DFT results

compound; symmetry; system; functional; remark; result; measured
Cu2GeS2Te; Imm2; -; DFT-r2SCAN; -; maximum first-shell Te–neighbour separation r_max 2.624 Å; -
Sr2ZnO2ClBr; I4mm; -; DFT-PBEsol; -; average electron effective mass 0.34 m0; -
NaCaBi; F-43m; -; DFT (LDA); -; V/N 32.7 Å³ per atom; -
Nb4InC2Se; P-6m2; -; vdW-DF-cx; doubtful: it includes the strain energy of another functional's geometry; E_form -0.64 eV atom⁻¹; -
HfZr2C3; P3m1; -; LDA (VWN); -; calculated direct band gap 0.420 eV; -
RbPtH2; Cmcm; -; PET-MAD-S 1.6 (machine-learned potential); -; "Voigt–Reuss–Hill shear modulus 12.82 GPa; Hill Young's modulus E_H 32.35 GPa; ν_H 0.262; longitudinal sound speed in the polycrystalline material 2.635 km s⁻¹; polycrystalline transverse sound velocity 1.497 km s⁻¹; Debye temperature from elastic constants 181.0 K"; -
GaAl2P3; I-4m2; -; GLLB-SC; -; calculated band-gap energy 2.72 eV; -
Cu2ZnSnSeS3; Cm; -; DFT-r2SCAN; -; "volumetric mass density 4.905 g cm⁻³; average nearest-neighbor distance 2.336 Å; a 7.759 Å; lattice parameter b 7.720 Å; unit-cell edge length c 5.497 Å; β (conventional cell) 90.21 °"; -
InMnGaF6; P312; +3% biaxial strain in the (0001) plane; DFT-PBEsol; -; "largest single-site spin moment (m_max) 4.384 Bohr magnetons; E_strained − E_unstrained 8.334 meV per atom; mean in-plane normal stress in the tension-positive convention 2.754 GPa"; -
MgZnCuInS4; I-4; -; DFT-PBEsol; -; wavenumber of the lowest-lying optical phonon at the Brillouin zone centre (negative if imaginary) 82.97 cm⁻¹; -
VW3; P4/mmm; -; DFT-PBEsol; -; V/N 15.0 Å³ per atom; -
SrZn5; P6/mmm; -; DFT-PBEsol; -; V/N 17.7 Å³ per atom; SrZn5 (Pnma): volume 19.59 Å³/atom (diffraction)
TaNb2V2; Cmcm; -; DFT (LDA); -; electronic DOS in a window of about ±0.4 eV centered on the Fermi energy 1.505 states/eV per atom; -
CaAlGa3O7; P1; -; CHGNet 0.3.0 (machine-learned potential); -; V/N 13.7 Å³ per atom; -
Al2SSe2; Cm; -; DFT-PBEsol; -; calculated direct band gap 1.221 eV; -
TaRuCo; P6_3/mmc; -1.5% uniaxial deformation along [0001]; DFT-r2SCAN; -; V/N 13.5 Å³ per atom; -